First-principles data

Calculations on Li2O [Fm-3m] with PBE+D3(BJ) yield a volume per atom of 7.7 Å³ per atom. In the lab, it shows a volume of 8.23 Å³/atom (diffraction). Calculations on orthorhombic Zn2La [Imma, #74] with r²SCAN yield a volume per atom of 22.1 Å³ per atom. As measured, it has a volume of 23.00 Å³/atom (diffraction). With PBEsol, we obtain for monoclinic W3Ta2N5 [Cm, #8] a volume per atom of 10.3 Å³ per atom. With PET-OMat-S (machine-learned potential), we obtain for orthorhombic In3P2As [C2221, #20] a volume per atom of 27.5 Å³ per atom. With PBEsol, we obtain for L12 LuAl3 [Pm-3m] a volume per atom of 18.1 Å³ per atom. Calculations on tetragonal Mo3W [P4/mmm, #123] (+0.75% (001) biaxial strain) with MACE-MPA-0 (machine-learned potential) yield a volume per atom of 15.9 Å³ per atom. With PBEsol, we obtain for rhombohedral CoPdOSe [R3m, #160] a volume per atom of 13.7 Å³ per atom. Calculations on Ge3Si3N8 [Imm2] (-1.5% biaxial strain in the (001) plane) with PET-MAD-S 1.6 (machine-learned potential) yield a volume per atom of 8.9 Å³ per atom. Calculations on rhombohedral SnGeSi8 [R3m, #160] with GFN1-xTB (tight binding) yield a volume per atom of 23.0 Å³ per atom. With PBEsol, we obtain for tetragonal Al2CuNi [P4/mmm, #123] (-1% (100) biaxial strain) a volume per atom of 12.2 Å³ per atom. Calculations on tetragonal TiTaC2 [P4/mmm, #123] (+0.8% [100] uniaxial strain) with PBEsol yield a volume per atom of 10.5 Å³ per atom. With PBE+U, we obtain for rhombohedral Mn4Cr3BaO12 [R-3, #148] a volume per atom of 10.9 Å³ per atom.